DFT results

trigonal LiNbO3, niobium-site molybdenum (Mo_Nb), on 1 of 8 sublattice sites by PBEsol => net μ_spin per cell 0.998 μB
HfZr2N4 (space group I-42d, tetragonal) by PET-OMat-S (machine-learned potential) => V/N 15.8 Å3/atom
Zr4Ti4N5 (space group P-4m2, tetragonal) by PET-MAD-S 1.6 (machine-learned potential) => incompressibility 183 GPa
GeSnO4 (space group P21/c), (001) surface, 7.7 Å film by PBE => IP 7.21 eV
3R-WS2, 2D slab, N = 5 layers by PBE+D3(BJ) => energy of cleavage 0.58 J/m^2
ordered Mg0.5Zn0.5F2 (space group Cmmm, orthorhombic) by SevenNet-l3i5+D3(BJ) (machine-learned potential) => V/N 11.5 Å3/atom
CsCNS (space group Pnma, orthorhombic), (100)-oriented surface, film 8.2 angstroms in thickness by HSE06@PBE => E_vac − E_CBM 1.13 eV
NbSn2S4Se2 (space group P3m1, trigonal), neutral sulfur-on-selenium antisite defect (S_Se) (next to 3 Nb), supercell of 36 atoms by r2SCAN => density of electronic states g(E) within roughly 0.4 eV on either side of the Fermi level 0.234 states/eV per atom
MgZn2O3 (space group Imm2, orthorhombic), (010)-oriented surface, film 4.9 angstroms in thickness by PBE => calculated direct gap Eg,dir 2.193 eV [experiment: MgZn2O3 (alloy, P63mc): band gap = 3.99 eV (film, optical transmission)]
sillimanite (Al2SiO5) (space group Pnma), neutral He interstitial, 32-atom cell by mBJ => calculated max. energy gap near EF 7.376 eV, calculated HOMO-LUMO energy gap ΔEHL 7.376 eV [experiment: undoped Al2SiO5 (Pnma): band gap = 9.1 eV (single crystal, XPS valence edge plus core-level electron energy loss onset)]
B2 CaCd (space group Pm-3m) by PBEsol => V/N 26.8 Å3/atom
Al3PN2 (space group Cmc21, orthorhombic) by PBE => V/N 13.3 Å3/atom
yellow-phase CsPbI3, (010)-oriented surface, film 4.8 angstroms in thickness by r2SCAN (remark: doubtful: it includes the strain energy of another functional's geometry) => surface energy γ 0.13 J/m^2
MgCd4HgSe4S2 (space group Cm) by r2SCAN => electron effective mass 0.12 m_e
HfZrGa (space group Ima2) by PET-OMAD-S (machine-learned potential) => formation energy -0.47 eV atom⁻¹
PtNi3Si4 (space group Pmc21, orthorhombic), silicon-site tin (Sn_Si) (site 2 of 4), 12.5% Sn doping by r2SCAN+rVV10 => density of electronic states g(E) within roughly 0.4 eV on either side of the Fermi level 0.260 states/eV per atom
YCo4B (space group P6/mmm, hexagonal), yttrium-site hafnium (Hf_Y) (20-fold site), on 1 of 6 sublattice sites by PET-OMat-S (machine-learned potential) => substitution energy -0.16 eV
Mg2CdZnO4 (space group R3m), (11-20) surface, 7.8 Å film by HSE06 => calculated bandgap energy 2.63 eV
CrTaN2 (space group Cm, monoclinic), (010)-oriented surface, film 6.2 angstroms in thickness by PBEsol (remark: not the ground state) => mean distance to the closest neighbouring atom 1.932 angstrom, separation of the film's two opposite outermost atomic planes 4.401 angstrom, minimum distance between any two atoms 1.767 angstrom
BiSbSeTe2 (space group R3m, rhombohedral), 2D slab, 1-layer slab by PBE0@PBE (remark: doubtful) => E_vac − E_CBM 3.67 eV
W2MoCrN4 (space group Cm), neutral N vacancy (next to 3 Cr and 3 W), 24-atom cell, from the pure elements by r2SCAN (remark: doubtful: it includes the strain energy of another functional's geometry) => energy of formation 1.78 eV
Al2NP (space group P3m1, trigonal), (11-20)-oriented surface, film 3.5 angstroms in thickness by PBE => IP 5.69 eV
Sc6AlInN8 (space group Pm, monoclinic) by PBE => V/N 11.4 Å3/atom
Sn2GeS2Se4 (space group Cm), sheet, 1 layer by PET-MAD-S 1.6+D3(BJ) (machine-learned potential) => energy of cleavage 0.32 J/m^2
Al3As2Sb (space group P3m1, trigonal), aluminum-site beryllium (Be_Al) (next to 4 As), 16.7% Be doping by PBE => calculated HOMO-LUMO energy gap ΔEHL 0.000 eV
NbMoSe4, niobium-site gallium (Ga_Nb) in a sheet, 25% Ga doping by PBEsol => density of electronic states g(E) within roughly 0.4 eV on either side of the Fermi level 0.476 states/eV per atom
Al3GaN2As2 (space group Fmm2, orthorhombic) by PBEsol => D_calc 4.307 g/cm^3, mean distance to the closest neighbouring atom 2.088 angstrom, unit cell dimension a 6.997 angstrom, b-axis lattice constant 7.187 angstrom, lattice parameter c 10.07 angstrom, mean separation ⟨d⟩ between gallium and its 2 closest neighbors 2.116 angstrom
2H-MoTe2 (space group P63/mmc) by rev-vdW-DF2 => V/N 25.4 Å3/atom [experiment: volume = 24.96 Å³/atom (diffraction)]
NbAs (space group I41md, tetragonal) by r2SCAN => unit cell dimension a 3.458 angstrom, lattice parameter c 11.75 angstrom [experiment: a = 3.454, c = 11.684 Å (tetragonal, powder, 300 K, synchrotron XRD)]
HfTiV2O8, 2D slab by LDA => maximum local spin moment 0.856 μB
ordered Ge0.5Si0.5O2 (space group I41md, tetragonal), (110)-oriented surface, film 4.4 angstroms in thickness by HSE06@PBE => IP 10.05 eV
Ta2NbN3 (space group P-62c, hexagonal), tantalum-site vanadium (6-fold site), 25% V doping by PBEsol+SOC => density of electronic states g(E) within roughly 0.4 eV on either side of the Fermi level 0.173 states/eV per atom